Simulation summary

crystal; symmetry; method; r2SCAN band gap with spin-orbit coupling [eV]; observed
LiAg2PO4; I-4; r2SCAN + spin-orbit coupling; 1.51; -
Al1 As3 Ba3; Cmce, No. 64; r2SCAN + spin-orbit coupling; 0.91; -
As1 Bi1 Sr3; Pmmn, No. 59; r2SCAN + spin-orbit coupling; 0.81; -
Mg2BiBr; Cmcm; r2SCAN + spin-orbit coupling; 1.38; -
Al1 O8 Sr4 Ta1; Cmmm, No. 65; r2SCAN + spin-orbit coupling; 3.91; -
Cd1 F9 Mg2 Tl3; P3̄m1, No. 164; r2SCAN + spin-orbit coupling; 4.18; -
Cs3 Np2 O9 Tl1; P3̄m1, No. 164; r2SCAN + spin-orbit coupling; 0.48; -
C7H19Cl2N3OPtS; Cc; r2SCAN + spin-orbit coupling; 3.11; -
NaBiCdO4; Imma; r2SCAN + spin-orbit coupling; 0.91; -
Ac1 Cl1 Cr1 O4; C2/m, No. 12; r2SCAN + spin-orbit coupling; 2.15; -
O9 Se3 Y2; P1̄, No. 2; r2SCAN + spin-orbit coupling; 4.52; -
Cs1 Cu3 Lu2 Se5; Cmcm, No. 63; r2SCAN + spin-orbit coupling; 1.48; -
ordered BaTe₀.₇₅S₀.₂₅; P2/c, No. 13; r2SCAN + spin-orbit coupling; 1.73; -
Se1 Sn1; R3m, No. 160; r2SCAN + spin-orbit coupling; 0.00; Se1 Sn1 (Pnma): band gap = 0.88 eV (polycrystal, 95% dense, UV-Vis-NIR reflectance)
F10 Mg3 Sr2; C2/m, No. 12; r2SCAN + spin-orbit coupling; 7.91; -
At2 Cl1 K3; P3̄m1, No. 164; r2SCAN + spin-orbit coupling; 2.80; -